Within HSE06@PBE, monoclinic Li₂TaNbO₆ [No. 12] is found to have a calculated E_gap of 5.76 eV.
Experiment gives unstrained Co0.75Mn0.25 (alloy, Fm-3m) an ordered moment of 0.6 μB (for Co, average moment). cubic MnCo₃ [No. 221] (in the TiCo₃ lattice) was studied in SCAN, where its density of states N(E) averaged over approximately EF ± 0.2 eV equals 0.502 states/eV per atom, its average Fermi velocity equals 4.442 10⁵ m/s, its spin polarization near EF equals -40.85 % and its highest spin moment of any atom equals 3.641 Bohr magnetons.
Experimentally, unstrained SiO2 (P3221) has a highest zone-centre phonon of 1157 cm⁻¹ (1.5 K, infrared reflectivity fit). Within PBE, α-quartz silica [No. 152] (biaxially strained by +2% in the (0001) plane) (remark: without LO-TO splitting) is found to have a highest phonon wavenumber at q = 0 (without LO–TO splitting) of 1142 cm^-1.
monoclinic GeSi₇ [No. 6] (under uniaxial strain of +1.2% in the [001] direction) was studied in PBEsol, where its average volume per atom equals 20.6 Å3/atom.
Within PBEsol, tetragonal CsCr₂P₂ [No. 139] is found to have a theoretical density of 4.458 g/cm³, an average distance from each atom to its closest neighbor of 2.571 angstrom, a lattice parameter a of 3.973 angstrom, a unit-cell parameter c of 14.11 angstrom and an average distance from the Cr site to its 4 nearest neighbors of 2.294 angstrom.
Within LDA, Janus SnSSe [P3m1] (+0.75% biaxial strain in the (0001) plane) is found to have a min. optical phonon freq. at Γ (imag. as negative) of 149.4 cm^-1.
Within GFN1-xTB (tight binding), Cu4ClI3 [Cm] (+5.4% shear strain between [001] and [010]) is found to have an electron band mass of 0.23 mₑ.
tetragonal Cd₅S₂Se₃ [No. 119] was studied in PBE, where its average volume per atom equals 28.3 Å3/atom.
monoclinic Mg₂Cd₃SeTe₄ [No. 8] (under uniaxial strain of +1.5% in the [010] direction) was studied in PBE0@PBE, where its calculated E_gap equals 2.53 eV.
tetragonal TaSF₂ [No. 123] was studied in LDA, where its average volume per atom equals 18.6 Å3/atom.
When unstrained Mo3P (I-42m) is measured, the band gap is 0 eV (a metal, no gap). tetragonal trimolybdenum phosphide [No. 121] (-2.25% uniaxial deformation along [001], cell otherwise fixed) was studied in r²SCAN+D3(BJ)-ATM, where its calculated E_gap equals 0.00 eV.
Experiment gives BeSe (F-43m) an electronic permittivity of 6.1. B3 beryllium selenide was studied in PBEsol, where its relative permittivity εr (electronic contribution, averaged over directions) equals 6.120, its static refractive index n(0) averaged over directions equals 2.474 and its refractive index difference ne − no equals 0.000.
Within PBE, trigonal Al₅InN₆ [No. 157] is found to have an average volume per atom of 11.4 Å3/atom.
Within GW (G₀W₀@LDA), hexagonal Sr₂Br₃I [No. 187] (biaxially strained by +2.25% in the (101̄0) plane) is found to have a calculated minimum vertical band gap of 5.071 eV.
Within PET-OMat-S (machine-learned potential), In2Ga3As3Bi2 [R3m] is found to have a bulk elastic modulus of 39 GPa.
alpha-NaOH [Cmcm] (+1.8% shear strain between [100] and [010]) was studied in HSE06@PBE, where its calculated minimum vertical band gap equals 4.581 eV.